With HISS, we obtain for ordered Mg0.4Zn0.6Se(100) surface (space group I-4m2) (4.1 Å thin film) an E_vac − E_VBM of 7.0 eV.
Calculations on Cd(Mg) (next to 12 Mg) in Mg14YMn (space group P-6m2) (substitution level 1/42) with DFT (PBEsol) yield a lattice parameter a of 6.399 Å, a c of 10.11 Å, a mean dopant-site bond length (CN = 12) of 3.151 Å and a change in average atomic volume of -0.366 %.
With DFT (PBEsol), we obtain for Y2CoInGa (space group Cm) a Ga–neighbour distance averaged over the 3 closest atoms of 2.635 Å and an In–neighbour distance averaged over the 3 closest atoms of 2.745 Å.
With DFT (PBEsol), we obtain for NiAgZn4(100) surface (space group C2/m) (12.9 Å thin film) a specific surface energy of 1.1 J m-2.
With r²SCAN+D3(BJ)-ATM, we obtain for the (010) surface of Sr3Cd2P4 (space group C2/m) (4.3 Å film) an E_vac − E_VBM of 3.1 eV.
Calculations on U3Si (triuranium silicide) (space group I4/mcm) with DFT (PBEsol) yield an E_f of -0.2 eV/atom. In experiments on it, the formation enthalpy is -22 kcal/mol (298 K).
With DD-RSH-CAM, we obtain for neutral V(In) (site 4 of 8) in ordered InTe0.375Se0.5S0.125 (space group P3m1) (cell size N_atoms = 48) (remark: doubtful) a M_tot per cell of 1 μ_B.
With MACE-MPA-0 (machine-learned potential), we obtain for neutral V(Ba) in BaAgI3 (space group C2/m) (30-atom cell, μi = μi(pure element)) a defect formation energy of 5.9 eV.
With HISS+SOC, we obtain for a (100) film of NbNiAs (approximately 9 Å thick, with Ge on the outermost As sites) a calculated energy gap of 0.0 eV.
Calculations on NaGaAs(001) surface (space group C2/m) (14.2 Å thin film) with HSE06 hybrid DFT yield a conduction band minimum below the vacuum level of 2.2 eV.
Calculations on Mg2Pd3Sb(11-20) surface (space group P-3m1) (4.5 Å thin film) with r2SCAN meta-GGA (remark: doubtful) yield a work function φ of 4.1 eV.
Calculations on the (001) surface of Hf2TiO6 (space group P42/mnm) (9.4 Å film) with HLE17 yield a conduction band minimum below the vacuum level of 3.7 eV.
With HSE06 hybrid DFT, we obtain for Nb5GaSn2(001) surface (space group C2/c) (11.5 Å thin film) (remark: doubtful: it includes the strain energy of another functional's geometry) a specific surface energy of 2.0 J m-2.
With DFT-LDA, we obtain for a sheet of Ge2PtS2Te2 (space group C2/m) (3 layers) a conduction band minimum below the vacuum level of 5.2 eV.
With r2SCAN meta-GGA, we obtain for chalcopyrite silver indium selenide (space group I-42d) an average volume per atom of 28 Å³/atom. As measured, it has a volume of 27.00 Å³/atom (diffraction).
Calculations on neutral Ga(Al) (site 3 of 3) in ordered Ga0.25Al0.75N (space group Cc) (32-atom cell, μi = μi(pure element)) with HSE06 hybrid DFT (remark: doubtful: it includes the strain energy of another functional's geometry) yield a defect formation energy of 1.9 eV.
Calculations on neutral Nb(Pd) in NbPd2Al (space group P4/mmm) (32-atom cell, μi = μi(pure element)) with PET-MAD-S 1.6 (machine-learned potential) yield a defect formation energy of 1.6 eV.
Calculations on a neutral Ge vacancy (site 1 of 11) in Sn4Ge11Si (space group P3m1) (48-atom cell, from the pure elements) with r2SCAN meta-GGA yield a defect formation energy of 2.8 eV.
Calculations on neutral Cd(Te) (site 1 of 5) in MgCd5STe5 (space group P3m1) (cell size N_atoms = 36) with r²SCAN+D3(BJ) (remark: doubtful: the moment doesn't fit the electron count, so bands are partly filled on this k-mesh) yield a M_tot per cell of 0.667 μ_B and a largest atomic spin magnetic moment of 0.114 μ_B.
Calculations on Hf(Ta) (site 3 of 4) in ordered Ta0.8Nb0.2N (space group Cm) (substitution level 1/12) with r2SCAN meta-GGA yield a lattice parameter a of 12.62 Å, a length of lattice vector b of 2.948 Å, a c of 5.866 Å, a mean dopant-site bond length (CN = 6) of 2.259 Å and a change in average atomic volume of 0.654 %.
With DFT (PBEsol), we obtain for Al(Ga) (next to 6 Cr, 4 Ga and 4 Mn) in Cr3MnGa2 (space group P4mm) (substitution level 1/8) a substitution energy E_sub of -0.3 eV.
Calculations on a neutral Sc vacancy (8-fold site) in Sc3Cu2Al (space group P4/mmm) (24-atom cell) with DFT (PBEsol) yield a D(E) averaged from about 0.4 eV below to about 0.4 eV above EF of 0.732 states/eV per atom.
With DFT (PBEsol), we obtain for neutral V(Cu) in BaCu2Al3 (space group Cmcm) (cell size N_atoms = 24) a D(E) averaged from about 0.4 eV below to about 0.4 eV above EF of 0.336 states/eV per atom.
Calculations on a neutral Mg vacancy in MgCd2HgTe4 (space group P3m1) (32-atom cell, from the pure elements) with r²SCAN+D3(BJ) (remark: doubtful: it includes the strain energy of another functional's geometry) yield a defect formation energy of 4.0 eV.
Calculations on N substituting for O (site 8 of 9) in Al2O3 (space group Pm) (1 in 18) with DSH yield a calculated highest occupied to lowest unoccupied eigenvalue gap of 6.181 eV, a M_tot per cell of 1 μ_B and a largest atomic spin magnetic moment of 0.679 μ_B.
Calculations on In(Bi) in LaCu2BiO2Se2 (space group P4mm) (substitution level 1/4) with r2SCAN meta-GGA yield a calculated width of the largest electronic gap close to EF of 0.473 eV and a calculated highest occupied to lowest unoccupied eigenvalue gap of 0.473 eV.
With HISS, we obtain for the (101) facet of Ag2HgBr4 (silver tetrabromomercurate) (space group I-42m) (5.4 Å thin film) an E_vac − E_VBM of 7.7 eV.
With DFT (PBEsol), we obtain for a (001) film of Mn3Co2 (about 9 Å thick ({11-21} on the underlying hexagonal axes)) (remark: doubtful) a D(E) averaged from about 0.2 eV below to about 0.2 eV above EF of 1.346 states/eV per atom, a spin polarization near the Fermi level of -5.37 % and a largest atomic spin magnetic moment of 3.190 μ_B.
With HSE06 hybrid DFT, we obtain for a (100) film of KMnF3 (potassium manganese fluoride) (approximately 9 Å thick, with H on the outermost F sites) a calculated energy gap of 3.6 eV.
With DFT (PBEsol), we obtain for ordered GaP0.2As0.6Sb0.2(11-20) surface (space group R3m) (4.0 Å thin film) a specific surface energy of 0.5 J m-2.
Calculations on Mn(Sn) in NaCl-type tin selenide (substitution level 1/16) with r2SCAN meta-GGA yield a M_tot per cell of 5.002 μ_B and a largest atomic spin magnetic moment of 4.447 μ_B.
Calculations on the (100) facet of CaSnO3 (calcium stannate) (space group Pnma) (5.7 Å thin film) with HISS+SOC yield a calculated energy gap of 4.4 eV. As measured, bulk CaSnO3 (Pnma) has a band gap of 4.6 eV (powder, diffuse reflectance).